Calculations on LaNi$_{2}$GeN (Cmcm, #63) with vdW-DF-C09 (remark: doubtful: it includes the strain energy of another functional's geometry) yield a formation energy of -0.9 eV atom⁻¹.
Calculations on Ti$_{2}$Mo$_{3}$ (R-3m, #166) with BEEF-vdW (remark: doubtful: it includes the strain energy of another functional's geometry) yield a formation energy of -0.1 eV atom⁻¹.
Calculations on La$_{3}$Bi$_{2}$S (P-3m1, #164) with DFT (r2SCAN) yield a formation energy of -1.6 eV atom⁻¹.
Calculations on monoclinic InSeO₃F (P2₁/m, No. 11) with DFT (r2SCAN) yield a formation energy of -1.6 eV atom⁻¹.
With r2SCAN+rVV10, we obtain for MnS$_{2}$ (P6$_{3}$mc, #186) a formation energy of -0.9 eV atom⁻¹. Experimentally, MnS2 (hauserite, Pa-3) has a formation enthalpy of -223.8 kJ/mol (298.15 K).
With DFT (PBEsol), we obtain for In10AlGaP12 (Cm) a formation energy of -0.2 eV atom⁻¹.
With DFT-LDA, we obtain for K2GeF6 (Fm-3m) (remark: doubtful: it includes the strain energy of another functional's geometry) a formation energy of -3.0 eV atom⁻¹. In the lab, K2GeF6 (P-3m1) shows a formation enthalpy of -2.998 eV per atom (at 298 K, by solution calorimetry).
With PET-OMAD-S (machine-learned potential), we obtain for Al$_{6}$P$_{2}$As$_{3}$Sb (Pmm2, #25) a formation energy of -0.4 eV atom⁻¹.